Calculated properties

compound; space group; case; method; remark; calculated largest energy gap near the Fermi level [eV]; calculated energy gap between occupied and unoccupied states [eV]; experimental value
hexagonal GaTe; P63/mmc; Nb substituting for Ga, 1 in 16; OFR2; doubtful: a missing or small moment may come from starting with too little spin, or none; 0.233; 0.000; GaTe (P63/mmc): smallest direct gap 1.45 eV (film, optical transmission)
K3Ni2F7; I4/mmm; neutral F vacancy (site 1 of 3), 24-atom cell; PBEsol; not the ground state; 0.421; 0.000; -
InAl4As4Sb; R3m; neutral As_Sb center, 40 atoms per supercell; HSE06; -; 1.477; 1.477; -
MgZn3S2Se2; P3m1; Ag substituting for Zn (site 4 of 6), 1 in 18; HSE06; -; 2.200; 0.000; -